* BiGaO3 in Cmc21: DFT (r2SCAN) mass per unit volume 8.38 g/cc, energy of cohesion 4.37 eV per atom
* Y6Ni23 in Fm-3m, (110) surface: DFT (r2SCAN) surface energy 1.84 J m-2
* Cs2Ir5O10 in Amm2: DFT (r2SCAN) (remark: the magnetic order is undecided) magnetic moment per atom 0.18 μB per atom
* Cs2Zr4O9 in R-3m: r2SCAN+rVV10 volume 17.8 Å³/atom
* Cd6Te5S in P3m1: DD-r2SCANH with spin-orbit coupling energy by which the lowest direct gap exceeds the band gap with the DD-r2SCANH functional 0.00 eV
* Mg3V2O8 in P4332, ion: Li, by: interstitial, directions: 1: a search for hops corrected in HSE06 (with a learned potential, which alone relaxed some or all structures) HSE06-calculated migration energy E_m of Li_i along the easiest route 1.93 eV
* FeNiP in Pnma: DFT (r2SCAN) mass per unit volume 7.25 g/cc, formation energy ΔE_cp relative to the most competing phases -11 meV per atom, energy of cohesion 4.67 eV per atom, D(E_F) 0.25 per eV per atom
* ScGaO3 in C2/m, (100) surface: DFT (r2SCAN) H2O adsorption energy -0.71 eV
* Nb20Co3Pt6Al in P2/m, neutral Co vacancy, Co-rich: DFT (r2SCAN) formation energy E_f 2.07 eV
* Pt3PbSn5 in Imm2: DFT (r2SCAN) calculated band gap E_g 0.00 eV
* Hf2GeO6 in I41/a: derived from HSE06, and from the study of self-trapping (r2SCAN, with the carrier's self-interaction removed), with any spin-orbit correction calculated self-trapped electron level above the VBM (any SOC correction included in the gap) 3.65 eV
* Ti2TcSi2 in P4/mbm, (301) surface: DFT (r2SCAN) surface energy 2.22 J m-2
* gold in P-3m1: r2SCAN+rVV10 shear modulus G 18 GPa, Young's modulus of elasticity 51 GPa [measured: Au (Fm-3m): shear modulus 27 GPa (polycrystal, pure, annealed), Young's modulus 82.7 GPa (wrought)]
* titanium(III) oxide in C2/c: r2SCAN+U+rVV10 volume 10.6 Å³/atom [measured: Ti2O3 (R-3c): volume 10.53 Å³/atom (diffraction)]
* ordered CoSb2.25As0.75 in R-3: r2SCAN+rVV10 magnetic moment per atom 0.00 μB per atom
* BaCaSi4O10 in P4/ncc: DFT (r2SCAN) mass per unit volume 3.08 g/cc, formation energy ΔE_cp relative to the most competing phases 52 meV per atom, energy of cohesion 6.33 eV per atom
* K8Gd8O13N3H3 in R-3m: DFT (r2SCAN) mass per unit volume 5.50 g/cc, formation energy ΔE_cp relative to the most competing phases 34 meV per atom, energy of cohesion 5.14 eV per atom
* Ag2Ni3O6 in C2/m: r2SCAN+U magnetic moment per atom 0.00 μB per atom
* LaSc19Hf4N24 in I4/mmm: DFT (r2SCAN) E_form -2.12 eV per atom
* Ag2BeSnTe4 in I-42m: r2SCAN+rVV10 E_form -0.18 eV per atom
* Y2Te3O12 in Pbcn, (011) surface: DFT (r2SCAN) surface energy 0.69 J m-2
* Ca2MgZnAs2Se in R3m: DFT (r2SCAN) E_form -1.36 eV per atom
* RbNaTl6Sr12O16 in P3m1: r2SCAN+rVV10 volume 19.1 Å³/atom
* calcium magnesium nitride in P-3m1: DFT (r2SCAN) mass per unit volume 2.97 g/cc, formation energy ΔE_cp relative to the most competing phases -47 meV per atom, energy of cohesion 4.01 eV per atom
* Ti2TaAuC2 in P63/mmc: DFT (r2SCAN) mass per unit volume 10.63 g/cc, formation energy ΔE_cp relative to the most competing phases 2 meV per atom, energy of cohesion 6.81 eV per atom, D(E_F) 0.36 per eV per atom
* K5Bi4RhSe2S8 in R-3m: r2SCAN+rVV10 mass per unit volume 4.99 g/cc, energy of cohesion 3.46 eV per atom
* AuHf8C4PBr7 in Cm, (001) surface: DFT (r2SCAN) surface energy 0.11 J m-2
* ordered CdTe0.25S1.75 in R3: r2SCAN+rVV10 magnetic moment per atom 0.00 μB per atom
* CrPaO5 in Pbcm: DFT (r2SCAN) magnetic moment per atom 0.00 μB per atom
* TiAgB in P-3m1, (0001) surface: DFT (r2SCAN) surface energy 0.87 J m-2
* Ca4MgTe2S3 in R-3m: r2SCAN+rVV10 E_form -2.04 eV per atom
* Os2GeSi2 in Pbcn: TASK calculated offset of the lowest direct gap above the band gap from the TASK meta-GGA 0.00 eV